DFT results

| formula | symmetry | system | experimental value | method | remark | calculated band gap [eV] |
|---|---|---|---|---|---|---|
| Mg4CuZn | I422 | - | - | HISS | - | 0.0 |
| CrCo5 | P4/mmm | - | - | LDA | - | 0.0 |
| monoclinic Cu3 N6 Ti1 Zr2 | C2/m | - | - | AM05 | - | 0.0 |
| rhombohedral Hf2 Pt1 Se6 | R-3 | in the Hf2ZrSe6 lattice | - | HSE06+D3(BJ) | - | 1.2 |
| InGaZnO4 | R3m | -3% biaxial strain in the (0001) plane, other dimensions held | unstrained InGaZnO4 (phase not stated): band gap 3.4 eV | r2SCAN0 | - | 4.3 |
| orthorhombic Ag1 C1 N1 O1 | Cmcm | -1% (100) biaxial strain | unstrained Ag1 C1 N1 O1 (Cmcm): optical gap 4.0 eV (optical) | HSE06+D3 | doubtful: it relaxed to a cell whose proportions differ from the given one's by over 8% | 3.6 |
| orthorhombic BTO | - | - | BaTiO3 (tetragonal, P4mm): band gap 3.3 eV | mBJ | - | 3.1 |
| NbAsP | C2/m | +2.4% shear strain between [001] and [010] | - | HSE06 | - | 0.0 |